Computed values

ordered Ga$_{0.5}$Al$_{0.5}$P [R3m] (under biaxial strain of -1.5% in the (0001) plane) was studied in DFT (PBE), where its volume equals 20.7 Å³/atom. Within GFN1-xTB (tight binding), As$_{2}$In$_{7}$P$_{5}$ [C2] (C2-type order, 48% pairs of dissimilar atoms) is found to have a shear modulus (Hill average) of 20.97 GPa, a Young's modulus (Hill average) of 56.63 GPa, a Poisson's ratio (Hill average) of 0.350, a Vickers hardness (empirical estimate) of 3.167 GPa, a longitudinal speed of sound in a polycrystal of 4.319 km/s and a transverse speed of sound in a polycrystal of 2.074 km/s. Within DFT (PBEsol), O$_{5}$Ta$_{2}$ [Cmmm] (under an applied pressure of 5 GPa) is found to have a lattice constant a of 3.817 Å, a lattice constant b of 12.92 Å, a lattice constant c of 3.843 Å, a density of 7.744 g/cm³, a mean distance to the nearest neighbour of 1.923 Å and a shortest distance from O to its first shell of neighbours of 1.890 Å. Measurements on O5Ta2 (phase not stated) at ambient pressure find a density of 7.8 g/cm³. ordered In$_{0.75}$Ga$_{0.25}$H$_{3}$ [R-3m] was studied in r2SCAN meta-GGA, where its calculated band gap equals 0.87 eV. Within SevenNet-l3i5 (machine-learned potential), Al$_{2}$LaNi [Cmmm] (under biaxial strain of -0.75% in the (001) plane) is found to have an energy relative to the unstrained cell of 0.893 meV/atom and a mean in-plane stress, positive in tension of -0.935 GPa. CoFe$_{3}$Ni$_{5}$Pt$_{3}$ [Pmm2] was studied in PET-OMat-S (machine-learned potential), where its energy of formation equals -0.17 eV/atom. FeO$_{3}$Pb$_{2}$ [Immm] was studied in DFT (PBE), where its volume equals 15.9 Å³/atom. Mg4SSeTe2 [Pm] (1.5 GPa) was studied in PBE+D3+SOC, where its mean electron mass equals 0.21 m_e. Within PBE+U, Ca2CrPO6 [Cmc21] is found to have an energy of formation of -2.96 eV/atom. Within WC, Cs2FeGaS4 [C2] (-3% biaxial strain in the (001) plane) (remark: doubtful) is found to have a hole mass (harmonic mean over directions) of 2.921 m_e. Cs$_{2}$F$_{6}$LiMn [Fm-3m] was studied in r²SCAN+rVV10, where its calculated band gap equals 0.00 eV. Within PET-MAD-S 1.6 (machine-learned potential), Pd$_{2}$Si [P-62m] is found to have a volume of 14.1 Å³/atom. When it is measured, the volume is 13.94 Å³/atom (diffraction). Within vdW-DF-cx, CuNiV [Imm2] (-1.5% uniaxial deformation along [001]) (remark: doubtful: it includes the strain energy of another functional's geometry) is found to have an energy relative to the unstrained cell of 2.567 meV/atom. K3BiCl6 [Fm-3m] was studied in MACE-MPA-0+D3(BJ) (machine-learned potential), where its volume equals 34.9 Å³/atom. Within r2SCAN meta-GGA, C1b MnNiSb is found to have a net moment of 1.35 μB/atom. In the lab, it shows a saturation moment per atom of 1.283 μB. Within MACE-MPA-0 (machine-learned potential), COTi$_{2}$ [R-3m] (under biaxial strain of -2% in the (11-20) plane) is found to have an energy relative to the unstrained cell of 11.51 meV/atom and a mean in-plane stress, positive in tension of -9.451 GPa. A two-dimensional (2D) nanosheet of PSi was studied in DFT (PBEsol), where its ionization energy equals 5.78 eV. cubic CaTiO3 [Pm-3m] (at 16 GPa) was studied in GW (G0W0@PBE), where its calculated smallest direct gap equals 3.985 eV. In experiments on CaTiO3 (orthorhombic perovskite, Pnma) at ambient pressure, the smallest direct gap is 3.5 eV (Gamma-Gamma, approximate). Within MACE-MPA-0 (machine-learned potential), SiGe [R-3m] is found to have a volume of 21.7 Å³/atom. ilmenite-type MnO$_{3}$Sn was studied in DFT (PBEsol), where its largest spin moment on one atom equals 4.318 μB. Within DFT (PBE), wurtzite AlSb [P6$_{3}$mc] is found to have a volume of 30.1 Å³/atom. Experiment gives AlSb (F-43m) a volume of 28.86 Å³/atom (diffraction). Within r2SCAN meta-GGA, YSc2In2N5 [Cmcm] is found to have a density of 6.280 g/cm³, a mean distance to the nearest neighbour of 2.280 Å, a lattice constant a of 4.662 Å, a lattice constant b of 23.25 Å and a lattice constant c of 4.668 Å. Within DFT (PBEsol), CGe$_{3}$HfSi$_{3}$ [Pmm2] is found to have a lattice constant a of 3.868 Å, a lattice constant b of 7.174 Å, a lattice constant c of 5.561 Å, a density of 5.301 g/cm³, a mean distance to the nearest neighbour of 2.176 Å and a shortest distance from Hf to its first shell of neighbours of 2.175 Å. C$_{3}$Ge$_{2}$Si$_{5}$ [R3m] (under an applied pressure of 2.5 GPa) was studied in LAK, where its density of states within about 0.2 eV of the Fermi level equals 0.186 states/eV per atom.